Calculated properties

Within HSEsol, PbCs2F6 (P-3m1) is found to have a ΔE_f of -2.52 eV/atom.

Within DFT (r2SCAN), the (010) surface of ZrMoSi (Pnma) is found to have a specific surface energy of 2.61 J m-2.

Within DFT (r2SCAN), rhenium dioxide (ReO2) (I4/m) is found to have a modulus of elasticity in shear of 85 GPa and an E-modulus of 225 GPa.

Within DFT (PBE), Mg2Si (P-62m) is found to have an atomic volume of 19.7 Å³ per atom. Experiment gives Mg2Si (Fm-3m) a volume of 21.34 Å³/atom (diffraction).

cobalt(III) oxide (Co2O3) (R-3c) was studied in r2SCAN+rVV10, where its net magnetization equals 0.00 μB/atom.

VTiO4 (Cmmm) was studied in DFT (r2SCAN), where its crystal density equals 4.46 g/cm3, its E_compound − E_competing phases equals 36 meV per atom, its energy of cohesion equals 6.39 eV/atom and its DOS at E_F equals 0.08 per eV per atom.

TiCu2Cs2S4 (P4_2/mcm) was studied in DFT (PBE), where its net magnetization equals 0.00 μB/atom.

Ga8Ir3Np3 (Imm2) was studied in DFT (r2SCAN), where its crystal density equals 12.17 g/cm3, its E_compound − E_competing phases equals 12 meV per atom, its energy of cohesion equals 4.71 eV/atom and its DOS at E_F equals 0.44 per eV per atom.

Within r2SCAN+U, KNiF4 (P4/mmm) (remark: the magnetic order is undecided) is found to have a largest local moment of 1.08 Bohr magnetons, a J_s of 0.14 T, an abs((N_↑ − N_↓)/(N_↑ + N_↓)) at E_F of 100 % and a min(E_non-FM) − E_FM of 2.2 meV per magnetic atom.

Within HSE06+D3, vanadium phosphorus trisulfide (VPS3) (C2/m) is found to have a theoretical VBM–CBM gap of 2.77 eV.

mercurous chloride (HgCl) (Fdd2) was studied in r2SCAN+rVV10, where its atomic volume equals 26.6 Å³ per atom. In the lab, HgCl (I4/mmm) shows a volume of 27.35 Å³/atom (diffraction).

Within PBEsol+DMFT at 600 K with a fixed double counting, paramagnetic, NbFeI6 (P-31m) (double counting: fixed, kelvin: 600) is found to have a DMFT spectral gap in the paramagnetic state of 0.0 eV, a DMFT long-time local moment along one axis in the paramagnetic state, maximum over sites of 3.3 Bohr magnetons and a largest DMFT instantaneous local moment m_inst along the spin quantisation axis of 3.36 Bohr magnetons.

TaCu2LiSe4 (I-42m) was studied in vdW-DF-cx, where its theoretical electronic band gap of an unsupported layer equals 1.85 eV.

Within DFT (r2SCAN), Mn2NiSi6 (Cmmm) (no spin) is found to have a modulus of elasticity in shear of 126 GPa and an E-modulus of 307 GPa.

Within r2SCAN+U, MoVO3F (Amm2) is found to have a ΔE_f of -2.43 eV/atom.

FeO2 (Pa-3) was studied in r2SCAN+U, where its theoretical lowest direct bandgap equals 0.75 eV.

Within r2SCAN+U+rVV10, FeAgRb2Cl6 (C2/m) is found to have a ΔE_f of -1.51 eV/atom.

Within DFT (PBE), Be3Ni2Hf (P6/mmm) (nonmagnetic calculation) is found to have a ΔE_f of -0.44 eV/atom.

Within PBEsol+DMFT at 1200 K with a fixed double counting, paramagnetic, Co4MnPr (P-6m2) (double counting: fixed, kelvin: 1200) (remark: 4f levels left out; 4f moments left out) is found to have a DMFT spectral gap in the paramagnetic state of 0.0 eV, a DMFT long-time local moment along one axis in the paramagnetic state, maximum over sites of 3.1 Bohr magnetons and a largest DMFT instantaneous local moment m_inst along the spin quantisation axis of 3.35 Bohr magnetons.

Within DFT (r2SCAN), GdB2C (Cmmm) is found to have a bulk modulus K of 170 GPa.

Within hybrid DFT (HSE06), MnZnSe2 (Pmc2_1) is found to have a theoretical VBM–CBM gap of 2.92 eV.

Within DFT (r2SCAN), VAu2TlO4 (P-42_1c) is found to have a net magnetization of 0.00 μB/atom.

Within DFT (r2SCAN), Ru5W2B3 (Cmc2_1) is found to have a ΔE_f of -0.20 eV/atom.

Within r2SCAN+U, MnTl2I4 (Cmmm) (remark: the magnetic order is undecided) is found to have a net magnetization of 0.00 μB/atom.

Within DFT (r2SCAN), thallium tetrafluoroaluminate (TlAlF4) (I4/mcm) is found to have an atomic volume of 13.8 Å³ per atom. Experimentally, TlAlF4 (I4/mcm) has a volume of 14.11 Å³/atom (diffraction).

Zr2Sc3N4 (R-3m) was studied in DFT (r2SCAN), where its net magnetization equals 0.00 μB/atom.

EuBa2I4Cl2 (C2/c) was studied in DFT (PBE), where its crystal density equals 3.48 g/cm3, its E_compound − E_competing phases equals 58 meV per atom and its energy of cohesion equals 3.53 eV/atom.

cadmium pyroborate (Cd2B2O5) (Pc) was studied in r2SCANh, where its ΔE_f equals -2.06 eV/atom.

Co2Cs2Se2Cl (I4/mmm) (double counting: following, kelvin: 600) was studied in PBEsol+DMFT at 600 K, paramagnetic, where its DMFT spectral gap in the paramagnetic state equals 0.0 eV, its DMFT quasiparticle mass enhancement m*/m_b equals 7.9, its coefficient of the T-linear electronic heat capacity per formula unit in DMFT equals 113.2 mJ/(mol K²), its DMFT long-time local moment along one axis in the paramagnetic state, maximum over sites equals 2.0 Bohr magnetons and its largest DMFT instantaneous local moment m_inst along the spin quantisation axis equals 2.17 Bohr magnetons.

Within DFT (PBE), CoMo4B3 (I4/mcm) is found to have a net magnetization of 0.00 μB/atom.

Within DFT (PBE), Ba2Mn2NiSb4 (P4mm) is found to have a ΔE_f of -0.49 eV/atom.

V2O3F3 (Pm) was studied in r2SCAN+U+rVV10, where its ΔE_f equals -2.54 eV/atom.